Simulation summary

[r2SCAN meta-GGA] ZnPt4Ba2Sb3 in P-4m2, no. 115: colour CIELAB (L*) = 78, colour CIELAB (a*) = -2, colour CIELAB (b*) = 14, colour CIELAB (C*) = 14
[r2SCAN meta-GGA] Zr2NpLi2S6 in C2/m, no. 12: plasma frequency = 1.88 eV, rms Fermi velocity = 2.88 ×10⁵ m/s, resistivity times mean free path = 43.6 ×10⁻¹⁶ Ω m², lowest plasma frequency = 1.22 eV, highest plasma frequency = 2.14 eV, resistivity times mean free path along best axis = 33.5 ×10⁻¹⁶ Ω m²
[r2SCAN meta-GGA] InZnAg in P4/nmm, no. 129: reflectance (450 nm) = 81 %, reflectance (550 nm) = 83 %, reflectance (633 nm) = 81 %, reflectance (650 nm) = 80 %
[r2SCAN meta-GGA] Nb5As4 in I4/m, no. 87: states at the Fermi level = 0.34 per eV per atom
[r2SCAN meta-GGA] Ti5Si2Bi2 in Cmce, no. 64: nearest neighbours (Si–Si) = 2.45 Å, nearest neighbours (Ti–Si) = 2.56 Å, nearest neighbours (Ti–Bi) = 2.87 Å
[r2SCAN meta-GGA] IrV2Ti in Ama2, no. 40: resistivity times mean free path along worst axis = 16.3 ×10⁻¹⁶ Ω m²
[r2SCAN+U] NbNi4Cu3O12 in Cm, no. 8: nearest neighbours (Cu–O) = 1.81 Å, nearest neighbours (Ni–O) = 1.86 Å, nearest neighbours (Nb–O) = 2.10 Å
[r2SCAN meta-GGA] SnBi12O20 in I23, no. 197: mean Bader basin volume (Bi) = 19.9 Å³, mean Bader basin volume (Sn) = 12.5 Å³, mean Bader basin volume (O) = 14.4 Å³
[r2SCAN+U] Cu3Ru4O12 in Im-3: mean Bader charge (Cu) = 1.23 e, mean Bader charge (Ru) = 2.01 e, mean Bader charge (O) = -0.98 e
[r2SCAN+U] VGaRb2F6 in R-3m, no. 166: effective density of valence states at 300 K = 2.5e+21 per cm³, distance to the next valence band of its spin = 0.00 eV, distance to the valence top of the other spin = 0.61 eV
[r2SCAN meta-GGA] SnIr2La2 in Immm, no. 71: reflectance (450 nm) = 46 %, reflectance (550 nm) = 45 %, reflectance (633 nm) = 48 %, reflectance (650 nm) = 51 %
[r2SCAN meta-GGA] W2SrBaO8 in I-4m2, no. 119: electron density of states mass = 1.1 m_e, effective density of conduction states at 300 K = 2.9e+19 per cm³, distance to the next conduction band = 0.46 eV, hole mass = 3.8 m_e, hole density of states mass = 14 m_e, effective density of valence states at 300 K = 1.3e+21 per cm³
[r2SCAN meta-GGA] Ba2HgSn in Fm-3m: energy of formation = -0.8 eV/atom
[r2SCAN+rVV10] PtRhBa2N in P4/mmm, no. 123: permittivity at 633 nm (ε1) = 4.5, permittivity at 633 nm (ε2) = 11
[r2SCAN meta-GGA] IrBa3O5 in Immm, no. 71: density = 7.57 g/cm³
[r2SCAN+U] CeP5O14 in P1: energy of formation = -2.6 eV/atom
[r2SCAN meta-GGA] Ga3InBa2 in Cm, no. 8: states at the Fermi level per eV per atom of its element (Ba 5d) = 0.13, states at the Fermi level per eV per atom of its element (In 5s) = 0.023, states at the Fermi level per eV per atom of its element (In 5p) = 0.12, states at the Fermi level per eV per atom of its element (Ga 4s) = 0.033, states at the Fermi level per eV per atom of its element (Ga 4p) = 0.12
[r2SCAN meta-GGA] AlPdIrTi in I-4m2, no. 119: resistivity times mean free path along worst axis = 50.1 ×10⁻¹⁶ Ω m²
[r2SCAN meta-GGA] GaPd2Ba2 in C2/c, no. 15: energy of formation = -0.6 eV/atom
[r2SCAN meta-GGA] AuNi2Sr2 in Immm, no. 71: hydrostatic bulk modulus = 61.2 GPa
[r2SCAN+rVV10 shifted to the HSE06 gap] GaZn2NaCl6 in C2/c, no. 15: onset of direct absorption at 1 per μm = 4.39 eV, calculated onset above band gap = 0.06 eV, onset of direct absorption at 10 per μm = 4.64 eV, direct absorption at 589 nm = 0.00 per μm, efficiency of an ideal solar cell 0.5 μm thick by direct absorption = 0.0 %
[r2SCAN meta-GGA] Al2IrHf in Cmcm, no. 63: interband ε2 (0.5 eV) = 30, interband ε2 (0.75 eV) = 27, interband ε2 (1 eV) = 29, interband ε2 (1.25 eV) = 33, interband ε2 (1.5 eV) = 30, interband ε2 (2 eV) = 19
[r2SCAN+rVV10] C7H7ClCuN in P21/c, no. 14: energy of formation = -0.1 eV/atom
[r2SCAN meta-GGA] Zn9HfMg2 in R-3m, no. 166: energy of formation = -0.1 eV/atom
[r2SCAN meta-GGA] CuPdRhHf in F-43m, no. 216: plasma frequency = 4.25 eV, rms Fermi velocity = 4.43 ×10⁵ m/s, resistivity times mean free path = 13.7 ×10⁻¹⁶ Ω m²
[r2SCAN meta-GGA] Sn4FeMn in I422, no. 97: log moment slope with log volume = 1.04, hydrostatic bulk modulus = 67.3 GPa
[r2SCAN meta-GGA] UCsP3O11 in P21/c, no. 14: volume = 16 Å³/atom; vs expt.: volume = 15.26 Å³/atom (diffraction)
[r2SCAN meta-GGA] AlZn6Ag5 in C2/m, no. 12: unscreened plasma energy of free electrons = 7.74 eV, least unscreened plasma energy over polarisations = 7.64 eV, lowest plasmon = 10.04 eV, plasmonic quality −ε1/ε2 at 633 nm = 1.0, sunlight absorbed by an opaque piece = 20 %, daylight through a 10 nm film = 19 %
[r2SCAN+U+rVV10] MnMo2F12 in P-1: mean Bader basin volume (Mn) = 9.7 Å³, mean Bader basin volume (Mo) = 9.1 Å³, mean Bader basin volume (F) = 14.4 Å³
[r2SCAN meta-GGA] Ga2Mn6CN in Fm-3m, no. 225: elastic constant (C11) = 246 GPa, elastic constant (C12) = 60.8 GPa, elastic constant (C44) = 67.9 GPa
[r2SCAN meta-GGA] ZnPd2Mg in P4/mmm, no. 123: states at the Fermi level per eV per atom of its element (Pd 4d) = 0.10, states at the Fermi level per eV per atom of its element (Zn 3d) = 0.006
[r2SCAN meta-GGA] NiCo3La4 in Pmm2, no. 25: field gradient Vzz (Ni) = 2.69 ×10²¹ V/m², field gradient's asymmetry (Ni) = 0.85, quadrupole coupling size (Ni) = 10.5 MHz, highest NQR line (Ni) = 5.87 MHz